Simulation summary

| Formula | Space group | Functional | Result | experimental value |
|---|---|---|---|---|
| orthorhombic magnesium ditantalate (MgTa2O6) | Pmn2_1, no. 31 | r²SCAN | refractive indices for light polarised (along a) 2.218; refractive indices for light polarised (along b) 2.241; refractive indices for light polarised (along c) 2.133 | MgTa2O6 (P42/mnm): refractive index 2.07 (in the basal plane, direct focusing in a polarizing microscope), refractive index 2.18 (along c, direct focusing in a polarizing microscope) |
| CaAu2GeS4 | I222 | r2SCAN and r2SCAN+rVV10 | refractive indices for light polarised (along a) 2.657; refractive indices for light polarised (along b) 2.413; refractive indices for light polarised (along c) 2.432 | - |
| monoclinic KBa2P5O15 | Pc, no. 7 | r²SCAN | refractive indices for light polarised (at θ = 55° from z and φ = 180° from x) 1.573; refractive indices for light polarised (at θ = 35° from z and φ = 0° from x) 1.586; refractive indices for light polarised (along b) 1.588 | - |
| rhombohedral ordered MgTe0.5S0.5 | R3m, no. 160 | r2SCAN and r2SCAN+rVV10 | refractive indices for light polarised (across c) 2.129; refractive indices for light polarised (along c) 2.108 | - |
| orthorhombic Ba5Ta2O10 | Cmc2_1, no. 36 | r²SCAN | refractive indices for light polarised (along a) 1.958; refractive indices for light polarised (along b) 1.977; refractive indices for light polarised (along c) 2.016 | - |
| orthorhombic Ca3GeS4 | Pmm2, no. 25 | r²SCAN | refractive indices for light polarised (along a) 2.788; refractive indices for light polarised (along b) 2.437; refractive indices for light polarised (along c) 2.557 | - |
| AgScTe2 | R3m | r2SCAN and r2SCAN+rVV10 | refractive indices for light polarised (across c) 3.331; refractive indices for light polarised (along c) 3.152 | - |
| chalcopyrite zinc silicon diphosphide | I-42d, no. 122 | r²SCAN | refractive indices for light polarised (across c) 3.076; refractive indices for light polarised (along c) 3.091 | refractive index 3.31 (at 600 nm, in the basal plane, 300 K) |
| MgBeTe2 | P-4m2 | r²SCAN | refractive indices for light polarised (across c) 2.438; refractive indices for light polarised (along c) 2.431 | - |
| Zn2GeSiN4 | I-4 | r²SCAN | refractive indices for light polarised (across c) 2.277; refractive indices for light polarised (along c) 2.268 | - |
| Y2Ge2O7 | P43212 | r²SCAN | refractive indices for light polarised (across c) 1.873; refractive indices for light polarised (along c) 1.859 | refractive index 1.84 |
| tetragonal CaLa2Se4 | I-42d, no. 122 | r²SCAN | refractive indices for light polarised (across c) 2.760; refractive indices for light polarised (along c) 2.777 | - |
| rhombohedral Ag2GeTeO6 | R3, no. 146 | r²SCAN | refractive indices for light polarised (across c) 2.093; refractive indices for light polarised (along c) 2.088 | - |
| tetragonal ZnInGaSe4 | I-4, no. 82 | r2SCAN and r2SCAN+rVV10 | refractive indices for light polarised (across c) 2.637; refractive indices for light polarised (along c) 2.621 | - |
| BaTeF6 | Fdd2 | r²SCAN | refractive indices for light polarised (along a) 1.568; refractive indices for light polarised (along b) 1.572; refractive indices for light polarised (along c) 1.548 | - |
| rhombohedral cadmium(II) sulfide (CdS) | R3m, no. 160 | r²SCAN | refractive indices for light polarised (across c) 2.325; refractive indices for light polarised (along c) 2.335 | CdS (phase not stated): refractive index 2.46 (in the basal plane, hexagonal 6mm); CdS (wurtzite, P63mc): refractive index 2.321 (at 1400 nm, along c) |